First-principles data

According to r2SCAN+U, PdCrSbO6 (P42nm) (remark: without LO-TO splitting) has an ω_max(Γ) of 764 1/cm.
At the r²SCAN level, beta-tridymite SiO₂ (No. 194) (remark: has imaginary modes; without LO-TO splitting) shows an ω_max(Γ) of 1265 1/cm. In experiments on SiO2 (rutile (stishovite), P42/mnm), the highest zone-centre phonon is 967 cm⁻¹ (Raman scattering).
According to r²SCAN, inverse spinel Mg₂TiO₄ (No. 74) (remark: has imaginary modes; without LO-TO splitting) has an ω_max(Γ) of 702 1/cm. Experimentally, Mg2TiO4 (alloy, Fd-3m) has a highest zone-centre phonon of 728 cm⁻¹ (Raman spectroscopy).
According to r²SCAN, Pb₂Ti₄O₉F₂ (No. 12) (remark: without LO-TO splitting) has an ω_max(Γ) of 892 1/cm.
At the r2SCAN+rVV10 level, InAlCl₄ (No. 62) (remark: has imaginary modes; without LO-TO splitting) shows an ω_max(Γ) of 518 1/cm.
At the r²SCAN level, CaTi4O9 (P4/n) (remark: without LO-TO splitting) shows an ω_max(Γ) of 952 1/cm.
At the r²SCAN level, BaCuRuO₅ (No. 2) (remark: has imaginary modes; without LO-TO splitting) shows an ω_max(Γ) of 690 1/cm.
At the r²SCAN level, Bi₂ScO₄F (No. 123) (remark: has imaginary modes; without LO-TO splitting) shows an ω_max(Γ) of 592 1/cm.
At the r2SCAN+U level, Ba₂Nd₂Fe₄O₁₁ (No. 65) (remark: without LO-TO splitting) shows an ω_max(Γ) of 716 1/cm.
According to r2SCAN+rVV10, KSbS2 (C2/c) (remark: without LO-TO splitting) has an ω_max(Γ) of 331 1/cm.
At the r2SCAN+rVV10 level, GeAs₄S₈ (No. 216) (remark: has imaginary modes; without LO-TO splitting) shows an ω_max(Γ) of 375 1/cm.
At the r²SCAN level, KLuP2O7 (P21/c) (remark: without LO-TO splitting) shows an ω_max(Γ) of 1224 1/cm.
At the r2SCAN+rVV10 level, CsSmCdSe₃ (No. 63) (remark: without LO-TO splitting) shows an ω_max(Γ) of 207 1/cm.
According to r²SCAN, BaInGaF₆ (No. 156) (remark: without LO-TO splitting) has an ω_max(Γ) of 522 1/cm.
At the r²SCAN level, Ca₂(BO₃)Cl (No. 14) (remark: without LO-TO splitting) shows an ω_max(Γ) of 1347 1/cm.
At the r²SCAN level, Sr₂ZrIrO₆ (No. 87) (remark: has imaginary modes; without LO-TO splitting) shows an ω_max(Γ) of 817 1/cm.
At the r²SCAN level, beta-Er₂Si₂O₇ (remark: without LO-TO splitting) shows an ω_max(Γ) of 1093 1/cm.
According to r2SCAN+U, post-spinel Mn₃O₄ (remark: without LO-TO splitting) has an ω_max(Γ) of 649 1/cm. Measurements on Mn3O4 (tetragonal spinel, I41/amd) find a highest zone-centre phonon of 660 cm⁻¹ (single crystal, 300 K, Raman scattering).
According to r²SCAN, LaZn₃P₃ (No. 194) (remark: has imaginary modes; without LO-TO splitting) has an ω_max(Γ) of 354 1/cm.
At the r²SCAN level, Ba₂Mg₂B₂TeO₁₀ (No. 64) (remark: without LO-TO splitting) shows an ω_max(Γ) of 1350 1/cm.
At the r2SCAN+rVV10 level, Bi₃AsTe₃ (No. 11) (remark: has imaginary modes; without LO-TO splitting) shows an ω_max(Γ) of 154 1/cm.
According to r²SCAN, La₃BeScS₇ (No. 173) (remark: without LO-TO splitting) has an ω_max(Γ) of 501 1/cm.
At the r²SCAN level, Sr₃Te₄O₁₁ (No. 2) (remark: without LO-TO splitting) shows an ω_max(Γ) of 786 1/cm.
At the r²SCAN level, KY(SeO₄)₂ (No. 12) (remark: has imaginary modes; without LO-TO splitting) shows an ω_max(Γ) of 976 1/cm.
According to r²SCAN, Hf₂Ir (No. 227) (remark: has imaginary modes; without LO-TO splitting) has an ω_max(Γ) of 163 1/cm.
According to r2SCAN+rVV10, LiOH·H2O (C2/m) (remark: without LO-TO splitting) has an ω_max(Γ) of 3723 1/cm. In the lab, it shows a highest zone-centre phonon of 3570 cm⁻¹ (diffuse-reflectance infrared spectroscopy).
At the r²SCAN level, RbGeB₃O₇ (No. 33) (remark: without LO-TO splitting) shows an ω_max(Γ) of 1494 1/cm.
At the r2SCAN+rVV10 level, Ba₂ZnSbN (No. 11) (remark: without LO-TO splitting) shows an ω_max(Γ) of 566 1/cm.
According to r2SCAN+rVV10, BaAs₂F₈ (No. 12) (remark: has imaginary modes; without LO-TO splitting) has an ω_max(Γ) of 677 1/cm.
According to r²SCAN, K₂Cr₂O₇ (No. 15) (remark: without LO-TO splitting) has an ω_max(Γ) of 1014 1/cm.
According to r2SCAN+rVV10, antiperovskite Sr₃SbN (No. 221) (remark: without LO-TO splitting) has an ω_max(Γ) of 253 1/cm.
At the r²SCAN level, UNi2Sn (Fm-3m) (remark: has imaginary modes; without LO-TO splitting) shows an ω_max(Γ) of 156 1/cm.